Computed values

Within PBEsol, VSn [I4/mmm] is found to have a basal-plane ρe-ph at 300 K of 30.19 uOhm cm, a phonon contribution to the c-axis resistivity at 300 K of 223.0 uOhm cm, an electron-phonon coupling parameter of 0.455 and an electron mean free path (EMFP) at 300 K of 3.522 nm.

Al6Hf2Zr [P6/mmm] was studied in PET-OMat-S (machine-learned potential), where its heat of formation equals -0.37 eV per atom.

Within BEEF-vdW, AgSbSn [I4mm] is found to have a heat of formation of 0.12 eV per atom.

AgCu4Rh [F-43m] was studied in LAK, where its heat of formation equals 0.08 eV per atom.

Within HSE06, NiSbTa [P6_3/mmc] (remark: doubtful) is found to have a density of states within about 0.2 eV of the Fermi energy of 0.555 states/eV per atom.

Within PET-OMat-S (machine-learned potential), NbTa3Ti2W6 [Immm] is found to have a GH of 52.95 GPa, a Young's modulus E in the Hill approximation of 146.9 GPa, a νH of 0.387, a longitudinal sound velocity vl (polycrystalline) of 4.356 km s⁻¹, an aggregate shear-wave velocity VS of 1.871 km s⁻¹ and a Debye temperature from elastic constants of 245.8 K.

Within HSE06, CsKLi4AsP [Pmm2] is found to have a V/N of 24.4 A^3/atom.

AgGa [R-3m] was studied in PET-OMat-S (machine-learned potential), where its V/N equals 17.8 A^3/atom. Measurements on AgGa (Pm-3m) find a volume of 15.94 Å³/atom (diffraction).

Within r²SCAN, Na4CuI5 [Immm] (remark: doubtful) is found to have a me* of 0.35 mₑ.

AlPtRh2 [P4/mmm] was studied in r²SCAN, where its lowest Γ-point phonon frequency excluding acoustic modes (imaginary reported as negative) equals 130.4 cm⁻¹, its basal-plane ρe-ph at 300 K equals 13.59 uOhm cm, its phonon contribution to the c-axis resistivity at 300 K equals 11.04 uOhm cm, its electron-phonon coupling parameter equals 0.393 and its electron mean free path (EMFP) at 300 K equals 6.401 nm.

Within SevenNet-l3i5 (machine-learned potential), Zr2MoMg [P4/mmm] (remark: doubtful: it relaxed to a cell whose proportions differ from the given one's by over 8%) is found to have a lowest Γ-point phonon frequency excluding acoustic modes (imaginary reported as negative) of 103.2 cm⁻¹.

AlGa4InSb6 [P3m1] was studied in SOGGA, where its incompressibility equals 51 GPa.

Within r²SCAN, BIn2LaPt2 [P4/mmm] is found to have a V/N of 19.7 A^3/atom.

F2FeO2Sr2 [I4/mmm] was studied in HSE03, where its lowest Γ-point phonon frequency excluding acoustic modes (imaginary reported as negative) equals 118.6 cm⁻¹.

CdCs2O2 [I4/mmm] (on the lattice of Rb2CdO2) was studied in DD-RSH-CAM, where its calculated bandgap equals 4.42 eV.

GaAl4P5 [I-4m2] was studied in HSE06, where its calculated min. direct gap equals 2.415 eV.

Al2Cu [I4_1/amd] was studied in PET-OMAD-S (machine-learned potential), where its V/N equals 14.7 A^3/atom. Experiment gives Al2Cu (I4/mcm) a volume of 14.96 Å³/atom (diffraction).

Within BEEF-vdW, Pb2SSe2Sn [P-3m1] (-1% biaxial strain in the (10-10) plane) is found to have a V/N of 28.8 A^3/atom.

Within HLE16, K2S4SnSr [I-42m] is found to have a calculated bandgap of 3.07 eV.

Mn3N [P6322] was studied in HSE06 (remark: not the ground state), where its magnetization M equals 3.01 μB/atom.

Within PBEsol, AlInSe6Zn3 [R3] is found to have an incompressibility of 43 GPa.

Within HSE06, Ca3Hf3P4Sb2 [P-1] is found to have a heat of formation of -1.17 eV per atom.

CdHgTe2 [R3m] was studied in r²SCAN, where its V/N equals 35.4 A^3/atom.

Within PBEsol, MoNb2Ta [C2/m] is found to have a V/N of 16.9 A^3/atom.